First-principles data

HSE predicts that Pt5S in C2/m, #12 has a volume per atom of 15.4 Å^3/atom. DFT-LDA predicts that In2BiP in P-4m2 has a volume per atom of 30.7 Å^3/atom. PET-OMat-S (machine-learned potential) predicts that Cd2Zn4S5Se in P3m1, #156 has a volume per atom of 22.6 Å^3/atom. r²SCAN predicts that Ag8Al in I4/mmm has a volume per atom of 17.0 Å^3/atom. r²SCAN predicts that Cs2SiF6 in Fm-3m, #225 (biaxially strained by -2% in the (111) plane) has a volume per atom of 19.1 Å^3/atom. In the lab, unstrained Cs2SiF6 (Fm-3m) shows a volume of 19.52 Å³/atom (diffraction). r²SCAN predicts that Hf3Ti3CoSeS in P-6, #174 has a volume per atom of 16.3 Å^3/atom. r²SCAN predicts that Ti3V3MoCo in Fmm2, #42 has a volume per atom of 14.3 Å^3/atom. GGA-PBEsol predicts that AuAl in P21/m, #11 (under uniaxial strain of +1% in the [001] direction) has a volume per atom of 16.9 Å^3/atom. PET-MAD-S 1.6 (machine-learned potential) predicts that CsRbH2 in P4/mmm has a volume per atom of 25.7 Å^3/atom. r²SCAN gives Ti3AuIn2 in P4/mmm (+3% biaxial strain in the (001) plane) a volume per atom of 18.7 Å^3/atom. SevenNet-l3i5 (machine-learned potential) gives Ir8Ni in I4/mmm, #139 (biaxially strained by -1% in the (110) plane) a volume per atom of 14.2 Å^3/atom. r²SCAN predicts that In2GeS4 in I-4m2 has a volume per atom of 21.6 Å^3/atom. r²SCAN gives CoGaAl in P42/mmc, #131 a volume per atom of 14.5 Å^3/atom. HSE predicts that scheelite-type YVO4 has a volume per atom of 11.8 Å^3/atom. In experiments on YVO4 (I41/amd), the volume is 13.28 Å³/atom (diffraction). GGA-PBEsol gives FeGaIn in Pmmm, #47 (FM state) a volume per atom of 16.7 Å^3/atom. r²SCAN gives Ag2GeSSe2 in Cmc21, #36 a volume per atom of 24.4 Å^3/atom. PET-OMat-S (machine-learned potential) predicts that Li3Tl in Fm-3m, #225 has a volume per atom of 18.6 Å^3/atom. In the lab, it shows a volume of 18.55 Å³/atom (diffraction). HSE predicts that Pd7Al in I4/mmm, #139 has a volume per atom of 14.7 Å^3/atom. OFR2 predicts that Sr2PdCd in P4/mmm, #123 has a volume per atom of 28.1 Å^3/atom. HSE gives Zr3MoCN3 in P4/mmm, #123 a volume per atom of 11.5 Å^3/atom. BEEF-vdW gives Cd3Hg2Se5 in Imm2 a volume per atom of 31.1 Å^3/atom. GGA-PBEsol gives Ba2IrAuIn4 in Amm2, #38 a volume per atom of 26.4 Å^3/atom. GGA-PBEsol gives YZnPb2 in P4/nmm, #129 a volume per atom of 24.1 Å^3/atom. MACE-MPA-0 (machine-learned potential) gives K3Au2Br5 in I4/mmm, #139 a volume per atom of 31.5 Å^3/atom.